Crystal, Symmetry, System, Method, Remark, Net magnetic moment [μB/atom], observed
Ta2CrFe, No. 123, -, DFT-HSE06, -, 0.39, -
Eu2BiSb2, No. 71, -, PBEsol+SOC, -, 2.71, -
BaFeZnF6, No. 149, -, TPSS, -, 0.44, -
Ba2CrNbS4O2, No. 139, -, DFT-PBEsol, not the ground state, 0.28, -
Ti2FeIr2PdAl2, No. 115, +2% biaxial (001) strain at constant perpendicular cell length, DFT-r2SCAN, -, 0.11, -
WVMo2S8, P-6m2, -, HISS, -, 0.08, -
BaEuIr2Ge6, No. 38, -, DFT-r2SCAN, -, 0.68, -
Ba2CrNbO6, No. 225, -, DFT-r2SCAN, not the ground state, 0.30, -
Cs2MoOBr5, No. 107, -, DFT-PBEsol, -, 0.11, -
SrVNiAs2, No. 119, -, DFT-PBEsol, -, 0.20, -
Fe3Cu4Ga, No. 123, in the Fe3Co4Ga lattice, DFT-PBEsol, -, 0.93, -
Li2ReBr5Cl, No. 1, -, r2SCAN+rVV10, not the ground state, 0.33, -
TiCu3, No. 123, -, vdW-DF-cx, doubtful, 0.22, -
ordered TiGa0.5Al0.5, No. 225, in the Sc2GaAl lattice, AM05+SOC, -, 0.19, -
BaCrF6, No. 166, -, DFT (LDA), -, 0.25, -
FeB-type manganese monoboride, -, -, r2SCAN+rVV10, -, 1.04, saturation moment per atom 0.915 μB (FeB type)
L10 CrPt, No. 123, -, DFT-HSE06, -, 0.00, -
Mn6SiGe2, P-62m, -, DFT-PBEsol, -, 1.80, -
PdNi2Ga, No. 123, (110) plane strained biaxially by -1.6%, revTPSS, -, 0.20, -
Mn2Pt3Cu, No. 123, -, DFT-PBEsol, -, 0.00, -
Heusler CeAg2In, -, -, PBEsol+D3, -, 0.15, -
orthorhombic CuGeO3, Pmma, -, PBEsol+SOC, not the ground state, 0.19, -
CdAg2VS4, No. 82, -, DFT-r2SCAN, -, 0.12, -
Mn2SnSe4, No. 10, -, AM05, -, 0.00, -
Fe3Co4Ge2, No. 164, -, PBEsol+SOC, -, 1.39, -
YMnRuSi2, No. 119, -, DFT-PBEsol, doubtful: it relaxed to a cell whose proportions differ from the given one's by over 8%, 0.52, -
MnIrCo4, No. 216, -, r2SCAN+rVV10, -, 2.00, -
NaRuF6, No. 148, -, r2SCAN+rVV10, -, 0.38, -
Ti2Ge2O7, No. 12, -, DFT (LDA), -, 0.00, -
L10 FePt, P4/mmm, -, DFT-PBEsol, -, 1.60, net moment 1.7 μB/atom
Ca5VO6, No. 12, uniaxial strain ε = +2% along [010], DFT-HSE06, not the ground state, 0.25, -
MoCo3, No. 221, -, PBEsol+SOC, -, 0.14, -